Within CHGNet 0.3.0 (machine-learned potential), tetragonal BaMgVO4 in I4mm is found to have a V/N of 15 Å3/atom. Within GGA-PBEsol, orthorhombic CoAuGeSi in Pmn2_1 (-2.4% (010) biaxial strain) is found to have a V/N of 14 Å3/atom. Within GGA-PBEsol, LuScAl2O6 in Fm-3m is found to have a V/N of 10 Å3/atom. monoclinic CdSnO3 (cadmium metastannate) in C2/m (-1% (001) biaxial strain) was studied in PET-OMAD-S (machine-learned potential), where its V/N equals 13 Å3/atom. Cu in Fm-3m (at 2.5 GPa) was studied in LDA, where its V/N equals 11 Å3/atom. In the lab, Cu (Fm-3m) at ambient pressure shows a volume of 11.81 Å³/atom (diffraction). orthorhombic NbW2MoSe8 in Pmm2 was studied in rev-vdW-DF2, where its V/N equals 21 Å3/atom. Within non-SCC DFTB (tight binding), hexagonal SiC (carborundum) in P6_3mc is found to have a V/N of 11 Å3/atom. When SiC (R3m) is measured, the volume is 10.33 Å³/atom (diffraction). Within MACE-MPA-0 (machine-learned potential), monoclinic RuNiGe2 in P2_1 is found to have a V/N of 14 Å3/atom. ThTi2O6 in C2/m (+3% uniaxial strain along [001]) was studied in GGA-PBEsol, where its V/N equals 13 Å3/atom. In experiments on unstrained ThTi2O6 (C2/m), the volume is 12.86 Å³/atom (diffraction). Within GGA-PBE, monoclinic PtNiGeSi in Pm (under uniaxial strain of +1.5% in the [010] direction) is found to have a V/N of 14 Å3/atom. Within r²SCAN, rhombohedral barium titanium oxide is found to have a V/N of 13 Å3/atom. In experiments on BaTiO3 (R3m), the volume is 12.84 Å³/atom (diffraction). tetragonal AlTaO4 (aluminum orthotantalate) in P-4m2 (under 3 GPa) was studied in SevenNet-0+D3(BJ) (machine-learned potential), where its V/N equals 10 Å3/atom. Experimentally, AlTaO4 (C2/m) at ambient pressure has a volume of 11.73 Å³/atom (diffraction). Within GGA-PBE, monoclinic Nb3W3C5 in Cm is found to have a V/N of 12 Å3/atom. Within LDA, cubic Sc4Co7Ge6 in Im-3m (under uniaxial strain of -0.8% in the [111] direction) is found to have a V/N of 13 Å3/atom. tetragonal CsPbFBr2 in P4/mmm (under uniaxial strain of -0.75% in the [110] direction) was studied in rev-vdW-DF2, where its V/N equals 36 Å3/atom. Within r²SCAN, orthorhombic WRuCuAl in Pmmm is found to have a V/N of 14 Å3/atom.